Q: What does DFT (PBE) give for C2SiSn (space group P-4m2)?
A: The a-axis length is 3.327 angstrom and the c-axis lattice parameter is 4.762 angstrom.

Q: What does DFT (PBEsol) give for alpha-TiO (space group C2/m)?
A: The a-axis length is 9.207 angstrom, the b is 4.123 angstrom, the c-axis lattice parameter is 5.761 angstrom, the volumetric mass density is 5.082 g/cc, the ⟨dNN⟩ is 2.019 angstrom and the interaxial angle β in the conventional cell is 107.4 degrees.
In the lab, it shows a = 9.342 Å (polycrystal, powder XRD, on the paper's own axes) and a density of 4.93 g/cm³ (α, monoclinic, theoretical density).

Q: What does DFT (PBEsol) give for Cd3Hg3S5Se (space group P3m1)?
A: The a-axis length is 4.176 angstrom and the c-axis lattice parameter is 20.45 angstrom.

Task: estimate the DFT (PBEsol) result for Sb substituting for W (site 1 of 2) in WSiC2 (space group P3m1) (1 in 8).
Answer: a-axis length 3.112 angstrom, c-axis lattice parameter 11.11 angstrom, mean distance between the dopant and its 4 nearest neighbours 2.222 angstrom and per-atom volume change ΔV/V0 1.655 %

Task: estimate the PBE+D3(BJ) result for a vanadium-on-W substitution (next to 6 S) in S3SeW2 (space group P3m1) (12.5% V).
Answer: a-axis length 3.189 angstrom, c-axis lattice parameter 12.11 angstrom, mean distance between the dopant and its 6 nearest neighbours 2.364 angstrom and per-atom volume change ΔV/V0 -1.018 %

Q: What does DFT (PBEsol) give for δ′-dititanium nitride?
A: The a-axis length is 4.106 angstrom, the c-axis lattice parameter is 8.775 angstrom, the volumetric mass density is 4.927 g/cc, the ⟨dNN⟩ is 2.030 angstrom and the smallest interatomic separation is 2.030 angstrom.
When Ti2N (I41/amd) is measured, a = 4.149, c = 8.786 Å (powder neutron diffraction). When Ti2N (P42/mnm) is measured, the density is 4.913 g/cm³ (X-ray density).

Q: What does rev-vdW-DF2 give for MoS3SeTa (space group P3m1)?
A: The a-axis length is 3.276 angstrom and the c-axis lattice parameter is 12.45 angstrom.

Q: What does DFT (PBEsol) give for an I-on-Cl substitution (I(Cl)) in a sheet of YCl (yttrium monochloride) (1 in 18)?
A: The a-axis length is 3.670 angstrom, the out-of-plane distance between the outermost atoms is 6.857 angstrom, the mean distance between the dopant and its 3 nearest neighbours is 3.093 angstrom and the change in the in-plane area per atom is 0.501 %.

Q: What does DFT (PBE) give for P substituting for Si (next to 3 Ge and 1 Si) in GeSi3 (space group R3m) (under +1.5% of biaxial strain in the (0001) plane ({111} on the underlying cubic axes), 1 in 21)?
A: The a-axis length is 3.978 angstrom, the c-axis lattice parameter is 18.98 angstrom, the mean distance between the dopant and its 4 nearest neighbours is 2.420 angstrom and the per-atom volume change ΔV/V0 is -0.549 %.

Q: What does DFT (PBE) give for B substituting for Si (site 2 of 3) in Ge2Si3 (space group C2/m) (8.33% B)?
A: The a-axis length is 12.91 angstrom, the b is 3.845 angstrom, the c-axis lattice parameter is 9.558 angstrom, the mean distance between the dopant and its 4 nearest neighbours is 2.094 angstrom and the per-atom volume change ΔV/V0 is -4.594 %.

Task: estimate the DFT (PBEsol) result for a C-on-N substitution (C(N)) (site 1 of 8) in Ge3N8Si3 (space group Pm) (12.5% C).
Answer: a-axis length 7.973 angstrom, b 2.980 angstrom, c-axis lattice parameter 8.019 angstrom, mean distance between the dopant and its 3 nearest neighbours 1.868 angstrom and per-atom volume change ΔV/V0 2.557 %

Q: What does DFT (PBEsol) give for Zn substituting for Ga (next to 4 P) in Ga3P2Sb (space group P3m1) (16.7% Zn)?
A: The a-axis length is 3.942 angstrom, the c-axis lattice parameter is 10.02 angstrom, the mean distance between the dopant and its 4 nearest neighbours is 2.374 angstrom and the per-atom volume change ΔV/V0 is -1.244 %.

Task: estimate the DFT (PBEsol) result for a Br-on-S substitution (Br(S)) in zinc-blende ZnS (space group F-43m) (1 in 16).
Answer: a-axis length 5.415 angstrom, mean distance between the dopant and its 4 nearest neighbours 2.633 angstrom and per-atom volume change ΔV/V0 3.214 %

Q: What does DFT (PBEsol) give for CuAu-ordered copper indium sulfide (space group P-4m2)?
A: The a-axis length is 3.904 angstrom and the c-axis lattice parameter is 5.451 angstrom.
Experimentally, it has a = 3.932, c = 5.498 Å (single crystal, single-crystal X-ray diffraction).

Task: estimate the DFT (PBEsol) result for P substituting for C (site 2 of 3) in SnGe2C3 (space group Cc) (1 in 18).
Answer: a-axis length 5.828 angstrom, b 10.15 angstrom, c-axis lattice parameter 5.795 angstrom, mean distance between the dopant and its 4 nearest neighbours 2.335 angstrom and per-atom volume change ΔV/V0 2.955 %

Task: estimate the r2SCAN meta-GGA result for a B-on-C substitution (B(C)) (site 5 of 5) in C5Ge3Si5Sn3 (space group Pm) (10% B).
Answer: a-axis length 6.274 angstrom, b 3.447 angstrom, c-axis lattice parameter 12.04 angstrom, ⟨dNN⟩ at the dopant site 1.916 angstrom and per-atom volume change ΔV/V0 0.587 %

Q: What does DFT (PBE) give for P substituting for S in zinc-blende CdS (space group F-43m) (1 in 16)?
A: The a-axis length is 5.938 angstrom, the mean distance between the dopant and its 4 nearest neighbours is 2.522 angstrom and the per-atom volume change ΔV/V0 is 0.033 %.

Task: estimate the DFT (PBEsol) result for a Sb-on-P substitution (Sb(P)) in chalcopyrite-type N2NaP (1 in 8).
Answer: a-axis length 5.022 angstrom, c-axis lattice parameter 7.208 angstrom, mean distance between the dopant and its 4 nearest neighbours 1.961 angstrom and per-atom volume change ΔV/V0 5.107 %

Task: estimate the DFT (PBEsol) result for Fe substituting for Ti in TiOTe (space group P3m1) (1 in 9).
Answer: a-axis length 3.281 angstrom, c-axis lattice parameter 6.022 angstrom, mean distance between the dopant and its 3 nearest neighbours 2.262 angstrom and per-atom volume change ΔV/V0 0.557 %

Q: What does PBE+D3(BJ) give for Cl substituting for Se (next to 3 Sc) in ScNbS2Se2 (space group P3m1) (12.5% Cl) (remark: doubtful)?
A: The a-axis length is 3.449 angstrom, the c-axis lattice parameter is 11.79 angstrom and the mean distance between the dopant and its 3 nearest neighbours is 2.600 angstrom.

Q: What does DFT (PBEsol) give for a Pd-on-Ru substitution (Pd(Ru)) in B2 ruthenium monosilicide (12.5% Pd)?
A: The a-axis length is 2.925 angstrom, the mean distance between the dopant and its 8 nearest neighbours is 2.558 angstrom and the per-atom volume change ΔV/V0 is 1.544 %.

Task: estimate the r2SCAN meta-GGA result for the Rh-Co-Al compound RhCoAl2 (space group P4/mmm).
Answer: a-axis length 2.920 angstrom and c-axis lattice parameter 5.771 angstrom

Task: estimate the DFT (PBE) result for a Mn-on-Fe substitution (Mn(Fe)) (13-fold site) in Fe2P (diiron phosphide) (space group P4/nmm) (12.5% Mn).
Answer: a-axis length 3.461 angstrom, c-axis lattice parameter 5.760 angstrom, ⟨dNN⟩ at the dopant site 2.237 angstrom and per-atom volume change ΔV/V0 0.732 %

Task: estimate the DFT-LDA result for a N-on-O substitution (N(O)) in cuprite-type silver oxide (1 in 8).
Answer: a-axis length 4.626 angstrom, mean distance between the dopant and its 4 nearest neighbours 1.956 angstrom and per-atom volume change ΔV/V0 -0.824 %